First-principles data

LuHg [Pm-3m], on the lattice of LuAu | DFT (PBEsol) | computed band gap E_g 0.00 eV
cubic SrF2, at 3 GPa | GW (G₀W₀@PBE) | computed band gap E_g 10.41 eV
sinoite (Si2N2O) | GW (G₀W₀@PBE) | computed band gap E_g 7.07 eV
rock-salt CaTe [Fm-3m], at 0.5 GPa | rev-vdW-DF2 | computed band gap E_g 1.43 eV; vs observed: CaTe (Fm-3m) at ambient pressure: optical gap 4.1 eV
InAlO3 [R3m], +2.4% biaxial strain in the (0001) plane | PW91 | computed band gap E_g 1.61 eV
GeSiC2 [P-4m2] | GW (G₀W₀@PBEsol) | computed band gap E_g 2.28 eV
zinc blende BP, +0.75% uniaxial strain along [111] | HSE06@PBE | computed band gap E_g 1.95 eV; vs observed: unstrained BP (F-43m): band gap 2.0 eV (298 K)
MgHgS2 [P-4m2], +1% biaxial strain in the (001) plane | DFT (PBE) | computed band gap E_g 1.08 eV